Calculated properties

In₂BP₃ in #119 by DFT-PBEsol (remark: without LO-TO splitting) → maximum zone-center phonon frequency (no LO-TO splitting) 604 cm-1
argutite (GeO₂), -1% uniaxial deformation along [001] by rigid-ion Morse (force field) → V/N 9 Å³/atom [experiment: unstrained GeO2 (P42/mnm): volume 9.26 Å³/atom (diffraction)]
RbMgP₃O₆ in #146 by DFT-PBEsol (remark: without LO-TO splitting) → maximum zone-center phonon frequency (no LO-TO splitting) 1059 cm-1
HfZr2TiO8 in Pm, +2% biaxial strain in the (001) plane by DFT-PBEsol → V/N 20 Å³/atom
Ba4SrTe5 in R-3m by rev-vdW-DF2 → conduction-band effective mass 0.30 m_e
Al₄CN₂O in #121 by PET-OMAD-S (machine-learned potential) → Tr(κL)/3 at room temperature 84.34 W m-1 K-1, 300 K lattice thermal conductivity (LTC) transverse to the c axis 85.01 W m-1 K-1, lattice contribution to the c-axis thermal conductivity at room temperature 83.00 W m-1 K-1, isotopically pure lattice thermal conductivity κ_pure at room temperature, averaged over x, y and z 84.47 W m-1 K-1
BaIn₂H₂ in #164 by LDA (VWN) → calculated band-gap energy 0.0 eV
Cd₃Sn₃S₂Se₄ in #164 by ωB97X → V/N 25 Å³/atom
VCr₇ in #200 by DFT-r2SCAN → DOS within ~0.4 eV of EF 0.788 states/eV per atom, highest Γ-point phonon frequency of the simulation cell 348.6 cm-1, alloy formation energy referenced to the Pm3̄n phases of chromium and vanadium 8.933 meV/atom
AuGeP in #160 by DFT-HSE06 → calculated band-gap energy 0.0 eV
Y₂RuP in #38 by DFT-r2SCAN → E_form -1.0 eV per atom
MnGa in Cmcm, +2.4% shear strain between [100] and [010] by DFT-PBEsol → magnetic moment per atom 1.2 μB/atom
Nb₂MoRu in #225 by vdW-DF-C09 → E_form -0.2 eV per atom
Cd₂HgS₂Te in #156 by Stillinger-Weber (force field) → lowest optical-branch frequency at the BZ center (negative for an imaginary mode) 47.36 cm-1
Mg₃MoP₄ in #31 by HISS+SOC → calculated lowest direct band-gap energy E_dir 1.680 eV
VGeP in #107 by DFT-PBEsol → single-crystal elastic constant C13 80.47 GPa, single-crystal elastic constant C33 220.4 GPa, single-crystal elastic constant C44 130.6 GPa, polycrystalline Poisson's ratio ν (Hill average) 0.184, longitudinal sound velocity vl (polycrystalline) 6.921 km s⁻¹, S-wave velocity of the polycrystalline material 4.306 km s⁻¹